Computed values

ZrTiO4 (space group Pmmm) / DFT (PBEsol) / formation enthalpy -3.23 eV/atom [measured: ZrTiO4 (orthorhombic alpha-PbO2 type, disordered, Pbcn): formation enthalpy -2015 kJ/mol (powder, 298 K, oxide-melt solution calorimetry with tabulated oxide enthalpies)]
β-N<sub>4</sub>Si<sub>3</sub>(0001), 5.8 Å film / HSE06@PBE / ionisation energy 7.01 eV
BaCClNS (space group #11) / rev-vdW-DF2 / avg. distance from Ba to its 11 NNs 3.260 Å
Al<sub>2</sub>Ru(311) (space group #225), 12.2 Å film / PET-MAD-S 1.6 (machine-learned potential) / specific surface energy 1.80 J/m2